Simulation summary

Formula & Symmetry & Case & experiment & Functional & Result \\
\hline
HP-Bi2O3 & P31c & +0.8% biaxial strain in the (0001) plane & - & PET-OMat-S (machine-learned potential) & ΔE vs. the undeformed cell 0.534 meV atom⁻¹; average in-plane stress (σxx + σyy)/2 (tensile > 0) 0.623 GPa \\
β1-Cu₃Al & - & +2% [001] uniaxial strain & - & GGA-PBEsol & lowest zone-centre optic mode frequency (negative when imaginary) 158.8 1/cm \\
CsLi₂P & R3̄m & - & - & GGA-PBEsol & cell volume per atom 24.6 Å³ per atom \\
TiO₂ & Pa3̄ & at the lattice parameters of GeO₂ & unstrained TiO2 (anatase, I41/amd): band gap = 3.2 eV & PBEsol+U & theoretical E_gap 2.10 eV \\
LaZrCo₂Pb₂ & P3̄m1 & - & - & HSE & theoretical E_gap 0.00 eV \\
MoRu₃ & P6₃/mmc & - & - & PBEsol+DMFT & largest persistent d-electron local moment in the paramagnet 0.112 μ_B; largest instantaneous d-shell moment m_inst 1.775 μ_B; effective mass enhancement 1.169 \\
Ge-III & - & (001)-plane biaxial strain: +3%, cell clamped out of plane & - & HSE & mean nearest-neighbour (NN) spacing 2.522 Å; minimum distance from Ge to its nearest neighbors 2.522 Å; maximum distance from Ge to its first-shell neighbors 2.549 Å \\
Ta5Ru & C2/m & -1.5% uniaxial strain along [010] & - & HSE & theoretical E_gap 0.00 eV \\
ordered PbS₀.₂₅Se₀.₅Te₀.₂₅ & Pmm2 & - & - & r²SCAN & hole eff. mass (directional harmonic avg.) 0.170 mₑ \\
TaNbWMn & Imm2 & - & - & r²SCAN-L & theoretical E_gap 0.00 eV \\
ordered Zr₁.₅Ti₀.₅PTe₂ & Pm & at the lattice parameters of Zr₃TiP₂Se₄ & - & r²SCAN+D3(BJ) & density of states within about 0.2 eV of the Fermi energy 0.401 states/eV per atom \\
ordered Mg₀.₄Hg₀.₂Zn₀.₄Te & R3m & - & - & r²SCAN & cell volume per atom 32.0 Å³ per atom \\
Er2PdAg & P4/mmm & - & - & HSE & theoretical E_gap 0.00 eV \\
Au2ZnSiO4 & I-4 & - & - & r²SCAN+D3(BJ) & density of states within about 0.2 eV of the Fermi energy 0.402 states/eV per atom \\
Nb₃ZrS₅Te₃ & P3m1 & - & - & r²SCAN+D3(BJ) & ΔHf -1.07 eV per atom \\
ordered CsK₀.₅Rb₀.₅PtC₂ & Cm & biaxially strained by -1% in the (010) plane & - & HSE & maximum distance from Rb to its first-shell neighbors 3.943 Å; lattice strain Δd/d0 of the (010) planes 0.797 % \\